According to r²SCAN, ordered Zr<sub>0.8</sub>Ti<sub>0.2</sub>In (space group P4/mmm) has a bulk modulus B of 99 GPa. According to r²SCAN, ZrTiSi2 (space group P21/m) has a magnitude of C<sub>Q</sub>(Ti) of 2.06 MHz and a highest pure quadrupole resonance frequency of titanium of 0.399 MHz. At the r²SCAN+rVV10 level, KAuCl₃ (space group P2₁/c) shows a nearest-neighbour Au–Cl distance of 2.31 Å and a nearest-neighbour K–Cl distance of 3.22 Å. According to r²SCAN, VCrRhPt (space group I-4m2) has an unscreened plasma frequency of 4.47 eV, an RMS Fermi velocity of 3.79 ×10⁵ m/s, a figure of merit ρ<sub>0λ</sub> of 10.7 ×10⁻¹⁶ Ω m², a minimum unscreened plasma frequency of 4.02 eV, a highest plasma frequency ω<sub>p</sub> in any direction of 4.67 eV and a figure of merit ρλ along the optimal transport axis of 9.68 ×10⁻¹⁶ Ω m². According to r²SCAN, Yb<sub>2</sub>Fe<sub>17</sub> (space group P6<sub>3</sub>/mmc) has a DOS(E<sub>F</sub>) (with SOC) of 1.03 per eV per atom. At the r²SCAN level, Mn<sub>3</sub>Ni<sub>12</sub>Zn (space group P4/mmm) shows a magnetic moment per atom of 1.1 μ_B/atom. According to r²SCAN, Nb<sub>3</sub>RuB<sub>7</sub> (space group Cmcm) has a width of the photon-energy range with hyperbolic dispersion of 0.00 eV and an average interband ε₂ between 800 and 2500 nm of 60. At the r²SCAN+U level, Bi<sub>2</sub>FeTiO<sub>6</sub> (space group Pm) shows a ΔE to next VB (same spin) of 1.24 eV. According to r²SCAN, Y<sub>3</sub>Rh<sub>2</sub>Ga<sub>9</sub> (space group Immm) has an Y 4d electron count per atom (filled states) of 2.1, an occupied Y 4d band center relative to the Fermi level of -2.78 eV, a Rh 4d electron count per atom (filled states) of 8.4, an occupied Rh 4d band center relative to the Fermi level of -2.70 eV, a Ga 4s electron count per atom (filled states) of 1.0 and an occupied Ga 4s band center relative to the Fermi level of -7.32 eV. At the HSE06 level, KSrHgBi (space group F-43m) shows a computed VBM–CBM gap of 1.1 eV. According to HSE06, Ba2MgPt3Sb4 (space group P-4m2) has a computed fundamental gap including spin–orbit effects of 0.00 eV. According to r²SCAN+rVV10, CuC<sub>6</sub>O<sub>6</sub>S<sub>2</sub>F<sub>4</sub>·6H<sub>2</sub>O (space group P-1) has an elastic stiffness C24 of -3.2 GPa, an elastic stiffness C25 of -1.1 GPa, an elastic stiffness C26 of 9.1 GPa, an elastic stiffness C34 of -8.9 GPa, an elastic stiffness C35 of 7.6 GPa and an elastic stiffness C36 of -0.9 GPa. According to r²SCAN+U, Na<sub>2</sub>Co(PO<sub>4</sub>)F (space group P6<sub>3</sub>/m) has a V/N of 12 Å^3/atom. Experiment gives Na2Co(PO4)F (Pbcn) a volume of 11.75 Å³/atom (298 K, diffraction). At the r²SCAN+rVV10 level, Tl3NpSn2Te6 (space group C2/m) shows an E<sub>form</sub> of -0.5 eV per atom. According to r²SCAN, Hf<sub>5</sub>Ga<sub>2</sub>Bi (space group I4/mcm) has a CIELAB lightness L* of 73, an a* (CIELAB colour) of 2, a yellowness (b*) of 3 and a CIELAB chroma of 3. According to r²SCAN, Zr2Zn (space group I4/mcm) has an ε<sub>2</sub> at 3 eV excluding the intraband (Drude) term of 13 and an ε<sub>2</sub> at 5 eV excluding the intraband (Drude) term of 7.1.